Simulation summary

Task: estimate the DFT (PBEsol) result for Cs2TlInF6 [Fm-3m] (on the lattice of Cs2TlFeF6).
Answer: computed smallest direct gap 4.167 eV

Task: estimate the HSE06@PBE result for a sheet of GeTe (+1% biaxial strain in its plane).
Answer: computed smallest direct gap 1.274 eV

In the lab, AlN (F-43m) shows a smallest direct gap of 5.93 eV (film, spectroscopic ellipsometry).
Q: What does PBE0 give for AlN [F-43m]?
A: The computed smallest direct gap is 6.555 eV.

Task: estimate the HSE06 hybrid DFT result for WMoSeSTe2 [P3m1] (-1.6% uniaxial strain parallel to [11-20]).
Answer: computed smallest direct gap 1.377 eV